Calculated properties

Within r2SCAN, GdCoIr2B2 [P6/mmm] is found to have a V/N of 13 Å³/atom.

NaCN [P63mc] was studied in PBE, where its V/N equals 22 Å³/atom.

Within r2SCAN, tetragonal Mn₂Ni₃AuIn₂ [P-4m2] is found to have a V/N of 15 Å³/atom.

orthorhombic ScMnBi₂ [Pnnm] was studied in r2SCAN, where its V/N equals 26 Å³/atom.

Within r2SCAN, BaThO3 [R3c] is found to have a V/N of 18 Å³/atom. Experimentally, BaThO3 (Pm-3m) has a volume of 17.98 Å³/atom (diffraction).

Within r2SCAN+rVV10, trigonal KBe₂F₅ [P321] is found to have a V/N of 12 Å³/atom.

monoclinic MnCrO₃ [Cc] was studied in r2SCAN+rVV10, where its V/N equals 10 Å³/atom.

Within r2SCAN+rVV10, cubic ordered TlI₀.₅Br₀.₅ [Fm-3m] is found to have a V/N of 34 Å³/atom.

Within PBE, orthorhombic Fe₃Co₈Ga [Immm] is found to have a V/N of 11 Å³/atom.

orthorhombic Pr₄Be₃Si₃B₆ [Amm2] was studied in PBE, where its V/N equals 15 Å³/atom.

cubic Ac₃Cu₃Sb₄ [I-43d] was studied in r2SCAN, where its V/N equals 26 Å³/atom.

Within r2SCAN, cubic Co₂NiSi [F-43m] is found to have a V/N of 11 Å³/atom.

hexagonal YbCuAs [P-62m] was studied in r2SCAN, where its V/N equals 18 Å³/atom.

orthorhombic CrGeO₄ [Pmn2₁] was studied in r2SCAN+U, where its V/N equals 9 Å³/atom.

hexagonal ordered Mg₀.₅Zn₀.₅S [P6₃mc] was studied in r2SCAN, where its V/N equals 19 Å³/atom.

Within PBE, KFeAlH6 [F-43m] is found to have a V/N of 11 Å³/atom.

Within r2SCAN+U+rVV10, orthorhombic Co₂CrCl₆ [Pnnm] is found to have a V/N of 21 Å³/atom.

Within r2SCAN, monoclinic ordered Na₀.₅Li₀.₅GdO₂ [P2₁] is found to have a V/N of 14 Å³/atom.

orthorhombic RuOCl₂F [Immm] was studied in r2SCAN+rVV10, where its V/N equals 20 Å³/atom.

Within r2SCAN, hexagonal Li₃PtGe [P-6] is found to have a V/N of 15 Å³/atom.

tetragonal Fr₂Sr₂BiAs [P4mm] was studied in r2SCAN+rVV10, where its V/N equals 46 Å³/atom.

tetragonal Gd₂AuBi₄ [P-4m2] was studied in r2SCAN, where its V/N equals 29 Å³/atom.

Within r2SCAN+U, β-lithium orthovanadate is found to have a V/N of 10 Å³/atom. Measurements on it find a volume of 10.65 Å³/atom (diffraction).

monoclinic RbTaO₂(SeO₄) [P2₁/m] was studied in r2SCAN, where its V/N equals 17 Å³/atom.

Within PBE, cubic VPt₃ [Pm-3m] is found to have a V/N of 15 Å³/atom. Experimentally, it has a volume of 14.49 Å³/atom (diffraction).

Within r2SCAN+rVV10, trigonal CaMgBiI [P-3m1] is found to have a V/N of 34 Å³/atom.

Within r2SCAN+rVV10, Hf3N3SeCl [R-3m] is found to have a V/N of 16 Å³/atom.

tetragonal Rb₂In₃ [I4/mmm] was studied in r2SCAN+rVV10, where its V/N equals 37 Å³/atom.

Within r2SCAN+U, tetragonal Cu₂MnCl₄ [I-4] is found to have a V/N of 26 Å³/atom.

Within PBE, orthorhombic GaCl (gallium monochloride) [Cmcm] is found to have a V/N of 26 Å³/atom.

Within r2SCAN+rVV10, Sn2P2S6 [P1] is found to have a V/N of 24 Å³/atom. Experimentally, Sn2P2S6 (P21/c) has a volume of 22.66 Å³/atom (diffraction).

Within r2SCAN, orthorhombic ZrPdSi [Pnma] is found to have a V/N of 16 Å³/atom.